Calculated properties

Crystal, Symmetry, Case, experiment, Method, Remark, Result
A15 Mo3Si, Pm-3n, -, "formation enthalpy -125.2 kJ/mol (298 K, combustion calorimetry)", revTPSS, -, ΔHf -0.39 eV per atom
orthorhombic dysprosium ferrite, -, -, "formation enthalpy -1370 kJ/mol (298.15 K, solid-state electrochemical cells and DSC)", PBE+D3, -, ΔHf -2.50 eV per atom
brunogeierite (iron(II) orthogermanate), -, -, -, rev-vdW-DF2, -, ΔHf -1.37 eV per atom
Ba3Bi2O9Te, P-3c1, -, "a = 6.183, c = 14.864 Å (diffraction)", r2SCAN, -, cell parameter a 6.211 Å; cell length c 14.811 Å
CeTe3 (cerium tritelluride), Cmcm, -, -, r2SCAN, -, ΔHf -1.18 eV per atom
geikielite (magnesium titanium trioxide), -, -, -, r2SCAN+D3, -, isotropic shear modulus 97.5 GPa; aggregate Young's modulus 249 GPa; isotropic Poisson's ratio 0.275; single-crystal elastic constant C11 352 GPa; single-crystal elastic constant C12 150 GPa; single-crystal elastic constant C13 95.6 GPa
Ti3AlC2, P63/mmc, -, -, OFR2, -, single-crystal elastic constant C33 313 GPa; single-crystal elastic constant C44 127 GPa; single-crystal elastic constant C66 147 GPa
GeS3Sn, P2_1/c, -, "b = 10.22, c = 6.873 Å (on the paper's own axes)", r2SCAN+rVV10, -, cell parameter a 7.312 Å; cell length b 10.140 Å; cell length c 6.849 Å; unit-cell angle β 105.20 deg
defect chalcopyrite HgIn2Te4, I-4, -, "band gap 0.86 eV (defect chalcopyrite, 298 K, structure assignment uncertain)", B3LYP, -, theoretical band gap 1.42 eV
Cu2MnIn, Fm-3m, -, saturation moment per atom 1 μB (moment per Mn), rVV10, -, total magnetic moment per atom 0.91 Bohr magnetons per atom
Rh2S3 (dirhodium trisulfide), Pbcn, -, "a = 8.462, b = 5.985, c = 6.138 Å (diffraction, on the paper's own axes)", r2SCAN0, -, cell parameter a 8.448 Å; cell length b 5.959 Å; cell length c 6.131 Å
ilmenite cobalt titanium trioxide, -, -, "a = 5.044, c = 13.961 Å (ilmenite)", revPBE+D3, D3 may have made this false, cell parameter a 5.071 Å; cell length c 13.928 Å
rock salt silver monobromide, -, -, C44 7.2 GPa (300 K), LDA, -, single-crystal elastic constant C33 96.3 GPa; single-crystal elastic constant C44 7.4 GPa; single-crystal elastic constant C66 7.4 GPa
B4Cr3, Immm, -, "formation enthalpy -281.2 kJ/mol (orthorhombic, 298 K)", "MACE-MPA-0 (a learned potential that was trained on PBE), at its own relaxed structure and not DFT's", -, ΔHf -0.47 eV per atom
Heusler Ni2SnV, Fm-3m, -, volume 13.74 Å³/atom (diffraction), r2SCANh, -, cell volume per atom 13.6 Å3/atom
wittichenite (BiCu3S3), -, at the r2SCAN geometry, "BiCu3S3 (P212121): smallest direct gap 1.18 eV (film, 80 K, optical absorption onset)", mBJ, -, theoretical Eg^dir 1.18 eV
ReCl3 (trirhenium nonachloride), R-3m, -, "a = 10.33, c = 20.36 Å (diffraction)", r2SCAN, -, cell parameter a 10.268 Å; cell length c 21.830 Å
wolframite indium orthotantalate, -, -, volume 11.98 Å³/atom (diffraction), vdW-DF3-opt2, -, cell volume per atom 12.2 Å3/atom
L12 Mn3Ir, Pm-3m, -, -, revPBE, -, ΔHf -0.21 eV per atom
HoVO4, I41/amd, -, band gap 3.79 eV (optical absorption), MS2, 4f levels left out, theoretical band gap 3.23 eV
HfRh, Pm-3m, -, "HfRh (phase not stated): Debye temperature 270 K (calorimetric, annealed 3 h at 1600 °C, low-temperature specific heat)", RPBE, -, P-wave velocity 3.93 km s⁻¹; vT 1.41 km s⁻¹; Debye temperature 175 K
Au2Ge2La, I4/mmm, -, -, HSE06+D3, -, cell volume per atom 19.9 Å3/atom
red bronze KMo3O9, C2/m, -, volume 13.59 Å³/atom (diffraction), B3LYP, -, cell volume per atom 14.8 Å3/atom
D022 Ni3V, -, -, a = 3.55 Å (TiAl3 type (DO22)), BEEF-vdW, -, cell parameter a 3.547 Å; cell length c 7.252 Å